Simulation summary

DFT-LDA gives Ge$_2$SeSnTe$_2$(11-20) (P3m1) (t$_{film}$ = 6.2 Å) a calculated minimum direct band gap of 0.526 eV. PBE0@PBE predicts that Ge$_5$Si(100) (I-4m2) (H-terminated 4.0 Å slab) has a calculated minimum direct band gap of 3.283 eV. PBE+D3(BJ) predicts that an isolated sheet of bismuth(III) telluride (R-3m) (layer number N = 1) has a calculated minimum direct band gap of 1.293 eV. Experimentally, bulk Bi2Te3 (R-3m) has a smallest direct gap of 0.18 eV. PBE+D3 gives the (100) surface of BaSrBi (Imm2) (5.1 Å film) a calculated minimum direct band gap of 0.287 eV. PBE+rVV10L predicts that the (110) surface of TiSnS4 (Imma) (10.2 Å film) has a calculated minimum direct band gap of 0.855 eV. GGA-PBEsol predicts that silicon dioxide (C222$_1$) has a calculated minimum direct band gap of 5.617 eV. Experiment gives SiO2 (P42/mnm) an optical gap of 8.75 eV (single crystal, 290 K, optical absorption threshold). PBE0@PBE gives Na2H6SnO6 (R-3) a calculated minimum direct band gap of 6.083 eV. HSE06@PBE gives ordered Sn$_{0.5}$Si$_{0.5}$O$_2$(100) (P-42$_1$m) (t$_{film}$ = 6.8 Å) a calculated minimum direct band gap of 3.703 eV. GGA-PBEsol predicts that HfO$_6$SnSr$_2$(100) (I4/m) (t$_{film}$ = 11.4 Å) has a calculated minimum direct band gap of 2.752 eV. HSE06@PBE predicts that a (110) film of GaAs (about 10 Å thick, with Sb for the outermost As) has a calculated minimum direct band gap of 1.179 eV. PBE+D3(BJ) gives ordered Hf$_{0.5}$Zr$_{0.5}$O$_2$ (C2/m) a calculated minimum direct band gap of 4.303 eV. DFT-LDA gives the (11-20) surface of R8 Ge (R-3) (12.5 Å film, hydrogen-capped) a calculated minimum direct band gap of 0.432 eV. HSE06@PBE gives α-cristobalite germania (P4$_1$2$_1$2) a calculated minimum direct band gap of 5.071 eV. Experiment gives GeO2 (rutile, P42/mnm) a band gap of 4.6 eV. GLLB-SC gives CdFSbSr(100) (P4/nmm) (t$_{film}$ = 8.9 Å) a calculated minimum direct band gap of 1.335 eV. DFT-LDA predicts that the (100) surface of Ga2AlAs3 (Imm2) (6.0 Å film) has a calculated minimum direct band gap of 0.746 eV. HSE gives a (010) slab of ClKO$_3$ (thickness ≈ 11 Å, S substituted for the outermost O) a calculated minimum direct band gap of 4.713 eV. PBE0@PBE gives BaHfTe$_3$(100) (Pnma) (t$_{film}$ = 12.0 Å) a calculated minimum direct band gap of 2.023 eV. PBE0@PBE predicts that the (11-20) surface of GaAlN2 (P3m1) (6.3 Å film) has a calculated minimum direct band gap of 4.128 eV. HSE gives the (11-20) surface of beta-NaS (P63/mmc) (11.1 Å film) a calculated minimum direct band gap of 2.419 eV. HSE06@PBE predicts that an isolated sheet of HSi$_3$ (Br substitution at the outermost H sites) has a calculated minimum direct band gap of 1.941 eV. PBE+D3(BJ) predicts that an isolated sheet of aluminium oxyfluoride (Pmmn) (2 monolayers) has a calculated minimum direct band gap of 5.625 eV. GGA-PBEsol gives rock-salt cesium fluoride (Fm-3m) a calculated minimum direct band gap of 5.632 eV. HSE06@PBE gives zinc-blende aluminum nitride(110) (t$_{film}$ = 9.3 Å) a calculated minimum direct band gap of 4.202 eV. Experiment gives AlN (F-43m) a smallest direct gap of 5.93 eV (film, spectroscopic ellipsometry). HSE gives tin(IV) sulfide (Fd-3m) a calculated minimum direct band gap of 2.136 eV. Experiment gives SnS2 (CdI2 type, P-3m1) a smallest direct gap of 2.88 eV (single crystal, forbidden direct transitions, optical absorption).